First-principles data

Sn2CGe in P63mc / PET-OMat-S (machine-learned potential) / ΔHf: 0.64 eV atom⁻¹
AlGa2NAs2 in I-4m2 / PBE+D4 / ΔHf: -0.21 eV atom⁻¹
Nb2LiKO6 in R3m, R3m configuration, 70% heteroatomic pairs / WC (remark: doubtful: it includes the strain energy of another functional's geometry) / ΔHf: -2.39 eV atom⁻¹
GeBi4Te7 in P-3m1 / DFT-LDA (remark: doubtful: it includes the strain energy of another functional's geometry) / ΔHf: -0.17 eV atom⁻¹ [observed: formation enthalpy -231.7 kJ/mol (powder, 298 K, EMF of concentration cells)]
GaScTe2H2 in Pmm2 / PET-MAD-S 1.6 (machine-learned potential) / ΔHf: -0.35 eV atom⁻¹
Al2Mo3Nb3 in Pmm2 / DFT-LDA / ΔHf: -0.23 eV atom⁻¹
Hg2AsI in P3m1 / PET-MAD-S 1.6 (machine-learned potential) / ΔHf: -0.16 eV atom⁻¹
Si2GeP4 in P21/m / SevenNet-0 (machine-learned potential) / ΔHf: 0.04 eV atom⁻¹
BiAlNi6 in Pmm2 / DFT (PBE) / ΔHf: -0.11 eV atom⁻¹
Hg2BaSi2S7 in Pc / DFT (r2SCAN) (remark: doubtful: it includes the strain energy of another functional's geometry) / ΔHf: -0.82 eV atom⁻¹
CuS2 in Pa-3, initial space group Pa-3 / SevenNet-l3i5 (machine-learned potential) (remark: doubtful: it includes the strain energy of another functional's geometry) / ΔHf: -0.10 eV atom⁻¹
V2Be2GeO7 in P-421m / PBE+U / ΔHf: -2.49 eV atom⁻¹
h-MnInO3 in P63cm / PBE+U / ΔHf: -1.99 eV atom⁻¹
Nb2Zr2HfO10 in R-3m / DFT (PBE) / ΔHf: -2.96 eV atom⁻¹
VMnP in P4/nmm / PET-OMat-S (machine-learned potential) / ΔHf: -0.71 eV atom⁻¹
Hf2AlKO6 in P4/mmm / DFT (r2SCAN) / ΔHf: -2.71 eV atom⁻¹
AgLiS in P4/nmm / DFT (PBEsol) / ΔHf: -0.61 eV atom⁻¹
Bi2SnP2I2 in R3m / rev-vdW-DF2 (remark: doubtful: it includes the strain energy of another functional's geometry) / ΔHf: -0.09 eV atom⁻¹
TaBiSr2O6 in P4/mmm / DFT (PBE) / ΔHf: -2.31 eV atom⁻¹
SnAl3La2 in Pmm2 / DFT (PBEsol) / ΔHf: -0.55 eV atom⁻¹
AlZr3Hf3Ge in R-3 / SevenNet-l3i5 (machine-learned potential) / ΔHf: -0.33 eV atom⁻¹
In2PAs in Pmn21 / PBEsol+D3(BJ) / ΔHf: -0.14 eV atom⁻¹
Al2SeS in P-6m2 / PBE+D4 / ΔHf: -0.78 eV atom⁻¹
NiPt2Fe in P4/mmm / DFT (PBEsol) / ΔHf: -0.19 eV atom⁻¹
Ti2CaBaO6 in P4/mmm / DFT (PBE) / ΔHf: -3.09 eV atom⁻¹
ZnCd2F6 in Immm / rev-vdW-DF2 (remark: doubtful: it includes the strain energy of another functional's geometry) / ΔHf: -2.21 eV atom⁻¹
GaScN2 in R-3m / DFT (PBE) (remark: doubtful: it includes the strain energy of another functional's geometry) / ΔHf: -0.92 eV atom⁻¹
Cd2SSe in R3m / DFT (PBE) / ΔHf: -0.62 eV atom⁻¹
Ni6CoPd in P4/mmm / PW91 (remark: doubtful: it includes the strain energy of another functional's geometry) / ΔHf: 0.03 eV atom⁻¹
Pt2RhCu9 in P4/mmm / DFT (PBEsol) / ΔHf: -0.06 eV atom⁻¹
GeHf5N8 in I-4 / revPBE / ΔHf: -1.28 eV atom⁻¹
SnRu2Si in P-6m2 / DFT (PBEsol) / ΔHf: 0.00 eV atom⁻¹